Simulation summary

1. Bi₇Sb [R3m]: r²SCAN+D4 computed excess of a free layer's least direct gap over its band gap 0.00 eV, depth of a free layer's highest filled level below the vacuum's 4.36 eV, step in the vacuum level across a free layer 0.15 eV, computed excess of a free layer's band gap over the crystal's 1.01 eV, net moment of a free layer 0 μB per nm²
2. PrScGe [I4/mmm]: DFT-PBE (remark: 4f moments left out) magnetic moment 0.26 μB/atom [experiment: saturation moment per atom 0.7833 μB (polycrystal, 2 K, magnetization)]
3. Cu₃ScS₃ [R-3]: DFT-HSE06 computed least direct gap 2.20 eV [experiment: Cu3ScS3 (trigonal, P-3): band gap 1.86 eV (thermal gap from conductivity)]
4. Ba₂IrCd [P6₃/mmc]: DFT-r2SCAN density 5.92 g/cm³, cohesive energy 3.28 eV/atom, states at Fermi level 1.009 per eV per atom
5. YPt₂Ge₂ [P4/nmm]: DFT-r2SCAN density 11.25 g/cm³, cohesive energy 5.58 eV/atom, states at Fermi level 0.50 per eV per atom
6. Fe₂CoSi [P-43m], transition: Curie: r²SCAN linear response mean-field Curie temperature by linear response 1726 K, Curie-Weiss temperature by linear response 1604 K, magnon bandwidth by linear response 931 meV, spin-wave stiffness by linear response 594 meV Å²
7. niccolite (nickel arsenide): DFT-r2SCAN bulk modulus 149 GPa
8. PbSbO₂I [Cmcm]: DFT-HSE06 volume 22.2 Å³/atom
9. Ti₂Ni₂GeSi [Pmc2₁]: DFT-PBE magnetic moment 0.00 μB/atom
10. ThRu₂B₂ [Fddd]: DFT-r2SCAN computed band gap 0.00 eV
11. CoBO₂F [C2]: r²SCAN+rVV10 density 3.89 g/cm³, energy above competing phases 140 meV/atom, cohesive energy 5.68 eV/atom
12. BaFeO₃ [I4/mcm]: r²SCAN+U volume 12.5 Å³/atom [experiment: BaFeO3 (R3m): volume 13.08 Å³/atom (293 K, diffraction)]